With DFT-r2SCAN, we obtain for Pd₃Pb₂P (Cmc2₁, No. 36) a net magnetic moment of 0.0 μB per atom.
With r2SCAN+rVV10, we obtain for the (211) facet of MgNiIn₄ (I4/mcm, No. 140) (no spin) a surface energy of 0.8 J/m².
Calculations on Ba3MnSb2O9 (C2/c) with Meep, on r2SCAN+U with the gap of HSE06 yield a wire-grid extinction ratio at 193 nm of 10.4 dB and a wire-grid transmittance at 193 nm of 53 %.
Calculations on NiPd4Al (Cmmm) with DFT-r2SCAN yield a formation energy of -0.4 eV per atom.
With DFT-r2SCAN, we obtain for BaW2O6 (Cmcm) (temperature: 300) a share of the heat-carrying phonons' scattering that is by four-phonon collisions at 300 K by the Boltzmann equation in r2SCAN of 4.3 % and a free path beyond which half of the heat is carried at 300 K by the Boltzmann equation in r2SCAN of 19.4 nm.
Calculations on Sr₂Pd (Pnma, No. 62) with r2SCAN+rVV10 yield a volume of 32 Å³ per atom.
Calculations on CaGaGeH (P3m1) with HSE06 with spin-orbit coupling where it matters, at 300 K yield a density-of-states mass of the electrons in HSE06 of 1.23 mₑ.
Measurements on Sr2SiS4 (P21/m) find an optical gap of 4.35 eV (roughly, the onset of absorption, at an unstated temperature, by diffuse reflectance, on a powder). Calculations on Sr₂SiS₄ (P2₁/m, No. 11) with DFT-HSE06 yield a calculated least direct gap of 4.17 eV.
With r2SCAN+rVV10, we obtain for InS (Fm-3m) a bulk modulus of 69 GPa.
With r2SCAN+rVV10, we obtain for RbAl(SeO₄)₂ (P-3m1, No. 164) a net magnetic moment of 0.0 μB per atom.
Calculations on Ca₂Hf₇O₁₆ (R-3, No. 148) with DFT-HSE06 yield a calculated least direct gap of 6.01 eV.
With DFT-r2SCAN, we obtain for Li₂Sm₂Si₃ (Cmcm, No. 63) a volume of 19 Å³ per atom.
With r2SCAN+rVV10, we obtain for the (111) surface of Mo5Cr11 (Pm) a surface energy of 3.3 J/m².
Calculations on NbPd7 (I4/mmm) with linear response in r2SCAN yield an electron-phonon coupling λ of 0.14.
Calculations on CaHgO₂ (R-3m, No. 166) with DFT-r2SCAN yield a shear modulus of 17 GPa and a Young's modulus of 47 GPa.
Calculations on Ti3GeO8 (Immm) with the Bethe-Salpeter equation (on r2SCAN's bands) yield a binding energy of the lowest singlet exciton by the Bethe-Salpeter equation of 0.273 eV, a separation of the lowest singlet from the first that isn't dark of 184 meV and a height of the lowest singlet exciton above the lowest triplet of 8.5 meV.
With r2SCAN+rVV10, we obtain for the (211) facet of RhSbS (P2₁3, No. 198) (remark: may be polar) a surface energy of 1.6 J/m².
Calculations on AgMg₂GaTe₄ (I-42m, No. 121) (temperature: 300, grain: 2) with Boltzmann equation in r2SCAN+rVV10 yield a mean lattice thermal conductivity at 300 K by the Boltzmann equation in r2SCAN of 2.55 W/(m K), a lattice thermal conductivity in its worst direction at 300 K by the Boltzmann equation in r2SCAN of 2.46 W/(m K), a ratio of the best direction's lattice thermal conductivity to the worst's at 300 K by the Boltzmann equation in r2SCAN of 1.06, a mean width of the phonons, as a share of their frequency, at 300 K by the Boltzmann equation in r2SCAN of 1.57 %, a share of the lattice thermal conductivity that is tunnelling between modes at 300 K by the Boltzmann equation in r2SCAN of 2.90 % and a mean lattice thermal conductivity in grains of 2 nm at 300 K by the Boltzmann equation in r2SCAN of 0.332 W/(m K).
With r2SCAN+rVV10, with independent particles, we obtain for Ba3IrN3 (P63/m) a film's extinction coefficient k at 365 nm of 0.82 and a film's refractive index n at 365 nm of 2.78.
With DFT-r2SCAN, we obtain for the (111) facet of strontium tellurate (SrTeO₄) (Pbcn, No. 60) a surface energy of 0.7 J/m².
Calculations on the (031) facet of PaVO₅ (Pbcm, No. 57) with r2SCAN+rVV10 yield a surface energy of 0.9 J/m².
Calculations on ZnScGaO₄ (P4₁22, No. 91) with DFT-r2SCAN yield a bulk modulus of 179 GPa.
With r2SCAN+rVV10, we obtain for In₇AlP₈ (F-43m, No. 216) a calculated Kane energy of the transition across the least direct gap of 12.82 eV.
Calculations on tetragonal strontium magnesium tungstate with TASK yield a calculated excess of the least direct gap over the band gap in TASK of 0.02 eV.
With Boltzmann equation in r2SCAN, we obtain for Mg2ZnTe3 (Cmc21) (temperature: 300) a mean lattice thermal conductivity at 300 K by the Boltzmann equation in r2SCAN of 9.70 W/(m K), a lattice thermal conductivity in r2SCAN at 300 K in the worst direction of 8.72 W/(m K), a ratio of the best direction's lattice thermal conductivity to the worst's at 300 K by the Boltzmann equation in r2SCAN of 1.24, a mean width of the phonons, as a share of their frequency, at 300 K by the Boltzmann equation in r2SCAN of 1.02 % and a share of the lattice thermal conductivity that is tunnelling between modes at 300 K by the Boltzmann equation in r2SCAN of 0.83 %.
Experiment gives SiSe2 (phase not stated) a band gap of 2.4 eV. Calculations on silicon diselenide (SiSe₂) (P-3m1, No. 164) with QSGW yield a calculated band gap of 1.6 eV.
With r2SCAN+U with independent particles and HSE06's gap, we obtain for CuFeO3 (R-3) (gap: HSE06, wavelength: 589, thickness: 200) a spread of the onset of absorption between polarisations of 0.03 eV, an absorption coefficient at 589 nm of 26.77 per μm, a limiting solar efficiency of a film 200 nm thick of 24.8 % and an electronic permittivity by independent particles of 9.92.
Calculations on AgGaTeS (Cc, No. 9) with DFT-HSE06 yield a calculated least direct gap of 1.63 eV.
Calculations on Co₃Sn₇ (Im-3m, No. 229) (temperature: 300) with Boltzmann equation in r2SCAN yield a mean width of the phonons, as a share of their frequency, in r2SCAN at 300 K of 2.8 % and a share of the lattice thermal conductivity that is tunnelling between modes at 300 K by the Boltzmann equation in r2SCAN of 11.80 %.
Calculations on Ti₂Si₂O₇ (C2/m, No. 12) with DFT-r2SCAN yield a formation energy of -3.0 eV per atom.
When Fe3Sn (P63/mmc) is measured, the volume is 13.98 Å³/atom (diffraction). With r2SCAN+rVV10, we obtain for hexagonal Fe₃Sn a volume of 14 Å³ per atom.
Calculations on the (001) facet of InAs₂Se₆ (C2/c, No. 15) with r2SCAN+rVV10 yield a surface energy of 0.1 J/m².